DFT results

Al2Au5Ca2 [P4/mmm] (+1% (100) biaxial strain) was studied in BLYP, where its V/N equals 23 Å^3/atom.
GaIn3P3Sb [Amm2] was studied in LDA, where its V/N equals 25 Å^3/atom.
LiZrCoSi [F-43m] was studied in HSEsol, where its V/N equals 13 Å^3/atom.
Within PET-OMat-S (machine-learned potential), GaAl3Ir2Zr2 [Cm] is found to have a V/N of 17 Å^3/atom.
ZnCoBa2N2 [Pmmm] was studied in HSE06, where its V/N equals 20 Å^3/atom.
RaSb2O6 [P-31m] was studied in r²SCAN, where its V/N equals 16 Å^3/atom.
MgS2 [Pa-3] was studied in LDA, where its V/N equals 18 Å^3/atom.
HgSn2PbTe4 [Cmmm] was studied in PET-MAD-S 1.6 (machine-learned potential), where its V/N equals 32 Å^3/atom.
Within PBEsol, Ti4CoS8 [C2/m] is found to have a V/N of 16 Å^3/atom.
Within PET-MAD-S 1.6 (machine-learned potential), Be2Hg2MgTe5 [R3m] (under 3 GPa) is found to have a V/N of 28 Å^3/atom.
Measurements on unstrained C9H9ClN2O2 (P-1) find a volume of 10.20 Å³/atom (298 K, diffraction). Within r2SCAN+D3(BJ)-ATM, C9H9ClN2O2 [P-1] (+1.6% (001) biaxial strain) is found to have a V/N of 10 Å^3/atom.
Ga2Al3P5 [Cm] was studied in rSCAN, where its V/N equals 21 Å^3/atom.
Mo2SnS8 [C2/m] was studied in r2SCAN+rVV10, where its V/N equals 22 Å^3/atom.
Cd2Pb4Te5Se [C2/m] was studied in PBEsol, where its V/N equals 31 Å^3/atom.
Within PBEsol, NaCs2AsF6 [Fm-3m] is found to have a V/N of 17 Å^3/atom.
In the lab, Co (Fm-3m) shows a volume of 11.13 Å³/atom (291 K, diffraction). cobalt [I4/mmm] was studied in CHGNet 0.3.0 (machine-learned potential), where its V/N equals 11 Å^3/atom.
Ag7Cu [Fm-3m] (+2% (100) biaxial strain) was studied in PBEsol, where its V/N equals 16 Å^3/atom.
Within PBEsol, In3PAs2 [Immm] is found to have a V/N of 22 Å^3/atom.
As measured, Zr5Te4 (I4/m) has a volume of 24.74 Å³/atom (293 K, diffraction). Zr5Te4 [I4/m] was studied in CHGNet 0.3.0 (machine-learned potential), where its V/N equals 26 Å^3/atom.
Co7Si [Fm-3m] was studied in r²SCAN, where its V/N equals 11 Å^3/atom.
PbCa2I6 [P-31m] was studied in vdW-DF3-opt2, where its V/N equals 41 Å^3/atom.
Within PET-OMat-S (machine-learned potential), Ni3Pt3Co [Imm2] is found to have a V/N of 13 Å^3/atom.
Within PBEsol, Pd3Ru2Co [R32] is found to have a V/N of 14 Å^3/atom.
Within LDA, Li2CsCl3 [P-4m2] is found to have a V/N of 23 Å^3/atom.
In experiments on Ag2Te (P21/c), the volume is 22.56 Å³/atom (297 K, diffraction). silver telluride [Cmcm] was studied in r²SCAN, where its V/N equals 27 Å^3/atom.
Within rev-vdW-DF2, PtSe2O6F2 [P-3] is found to have a V/N of 14 Å^3/atom.
Ni2MnNb [I4/mmm] was studied in r²SCAN, where its V/N equals 13 Å^3/atom.
WVCN [P3m1] (+1.6% axial strain in the [1-100] direction) was studied in r²SCAN, where its V/N equals 10 Å^3/atom.
Within PET-MAD-S 1.6 (machine-learned potential), Al6Sb5As [Cm] is found to have a V/N of 28 Å^3/atom.
Al5In2P4As3 [R3m] was studied in r²SCAN, where its V/N equals 23 Å^3/atom.
Pb2Pd2Nd [I4/mmm] was studied in PBEsol (remark: not the ground state), where its V/N equals 24 Å^3/atom.
Within HSE06, InAlGa4N6 [R3] (+1% (11-20) biaxial strain) is found to have a V/N of 12 Å^3/atom.